DFT (LDA) predicts that MgZn$_{2}$O$_{3}$ (magnesium zinc oxide) (space group No. 156) (biaxial ε$_{∥}$ = +3%, (10$\bar{1}$0) plane) has a theoretical electronic band gap of 1.28 eV. In experiments on MgZn2O3 (alloy, P63mc), the band gap is 3.99 eV (film, optical transmission).